{"compound": "CaPb2Se3", "space_group": "Immm", "method": "SevenNet-0 (machine-learned potential)", "formation energy from the elements [eV per atom]": -1.05}
{"compound": "SrO4", "space_group": "P2/m", "method": "LDA", "remark": "doubtful: it includes the strain energy of another functional's geometry", "formation energy from the elements [eV per atom]": -1.40}
{"compound": "NbCoSi", "space_group": "F-43m", "method": "PBEsol", "formation energy from the elements [eV per atom]": -0.70}
{"compound": "ordered Cs1.5Rb0.5KAs", "space_group": "P3m1", "method": "PBEsol", "formation energy from the elements [eV per atom]": -0.31}
{"compound": "FrCsPtH2", "space_group": "I4mm", "system": "3/3 SL", "method": "r2SCAN", "formation energy from the elements [eV per atom]": -0.37}
{"compound": "InAg3Sb", "space_group": "Pmmn", "method": "TM", "remark": "doubtful: it includes the strain energy of another functional's geometry", "formation energy from the elements [eV per atom]": 0.02}
{"compound": "Ti3Pt", "space_group": "Pm-3m", "method": "PBEsol", "formation energy from the elements [eV per atom]": -0.50}
{"compound": "BaSrCaSnO", "space_group": "Pmmm", "system": "3/3 SL", "method": "PBEsol", "formation energy from the elements [eV per atom]": -1.54}
{"compound": "La2Ir3NiP4", "space_group": "P-4m2", "method": "MS-PBEl", "remark": "doubtful: it includes the strain energy of another functional's geometry", "formation energy from the elements [eV per atom]": -0.97}
{"compound": "BaSr2Mg", "space_group": "P4mm", "method": "r2SCAN", "formation energy from the elements [eV per atom]": -0.03}
{"compound": "Ir3SiGe", "space_group": "P2/m", "system": "1/1 SL", "method": "r2SCAN-L", "remark": "doubtful: it includes the strain energy of another functional's geometry", "formation energy from the elements [eV per atom]": -0.34}
{"compound": "Cd2HfAlPd4", "space_group": "P4/mmm", "system": "1/1 SL", "method": "vdW-DF2", "remark": "doubtful: it includes the strain energy of another functional's geometry", "formation energy from the elements [eV per atom]": -0.44}
{"compound": "CdZn2BiSb", "space_group": "P3m1", "system": "1 + 1 superlattice", "method": "LDA", "remark": "doubtful: it includes the strain energy of another functional's geometry", "formation energy from the elements [eV per atom]": 0.12}
{"compound": "Mg2TiVIr2Zn2", "space_group": "P-4m2", "system": "1/1 SL", "method": "PBEsol", "formation energy from the elements [eV per atom]": -0.34}
{"compound": "Ni2AlSiGe2", "space_group": "P1", "method": "PBEsol", "formation energy from the elements [eV per atom]": -0.40}
{"compound": "Sr2LiAgIn4Sn2", "space_group": "Aem2", "system": "2/2 SL", "method": "PBEsol", "formation energy from the elements [eV per atom]": -0.42}
{"compound": "ZrGe", "space_group": "Pnma", "method": "PBEsol", "formation energy from the elements [eV per atom]": -0.91}
{"compound": "HfPdRuCu", "space_group": "P4/mmm", "system": "1/1 SL", "method": "LDA", "remark": "doubtful: it includes the strain energy of another functional's geometry", "formation energy from the elements [eV per atom]": -0.50}
{"compound": "FeMoCoPt", "space_group": "P4/nmm", "system": "1/1 SL", "method": "PBEsol", "formation energy from the elements [eV per atom]": -0.12}
{"compound": "Cu2AuGaSe2S2", "space_group": "P-42m", "system": "2/2 SL", "method": "r2SCAN", "formation energy from the elements [eV per atom]": -0.35}
{"compound": "CuInSeS", "space_group": "Pmm2", "system": "3/3 SL", "method": "BEEF-vdW", "formation energy from the elements [eV per atom]": -0.48}
{"compound": "La2AgAuIn6", "space_group": "P4mm", "system": "2/2 SL", "method": "r2SCAN", "formation energy from the elements [eV per atom]": -0.55}
{"compound": "Hf2AuAl", "space_group": "I4/mmm", "method": "PBEsol", "formation energy from the elements [eV per atom]": -0.45}
{"compound": "ordered Sc0.5In0.25Al0.25N", "space_group": "Pm", "method": "PET-OMAD-S+D3(BJ) (machine-learned potential)", "formation energy from the elements [eV per atom]": -1.29}
{"compound": "Cs2MnCdBr6", "space_group": "P-3m1", "system": "1 + 1 superlattice", "method": "PBEsol", "formation energy from the elements [eV per atom]": -1.37}
{"compound": "IrGe", "space_group": "Pnma", "method": "HSE06", "formation energy from the elements [eV per atom]": -0.45, "experiment": "formation enthalpy = -66.2 kJ/mol (by direct synthesis calorimetry)"}
{"compound": "InGaSe3", "space_group": "R3m", "method": "SevenNet-l3i5+D3(BJ) (machine-learned potential)", "formation energy from the elements [eV per atom]": -0.53}
{"compound": "Ni3GaTe2", "system": "isolated sheet", "method": "LDA", "remark": "doubtful: it includes the strain energy of another functional's geometry", "formation energy from the elements [eV per atom]": -0.29}
{"compound": "Zr6CN2", "space_group": "P-31m", "method": "MACE-MPA-0 (machine-learned potential)", "formation energy from the elements [eV per atom]": -1.06}
{"compound": "BaSrCd2Bi2H2", "space_group": "P4mm", "system": "1 + 1 superlattice", "method": "r2SCAN+D4", "formation energy from the elements [eV per atom]": -0.60}
{"compound": "ordered Zr0.5Ti0.5Ir3", "space_group": "Fm-3m", "system": "1/1 SL", "method": "MACE-MPA-0 (machine-learned potential)", "formation energy from the elements [eV per atom]": -0.69}
{"compound": "ordered Cd0.5Hg0.5AsP", "space_group": "C2", "system": "1/1 SL", "method": "PET-OMAD-S (machine-learned potential)", "formation energy from the elements [eV per atom]": 0.01}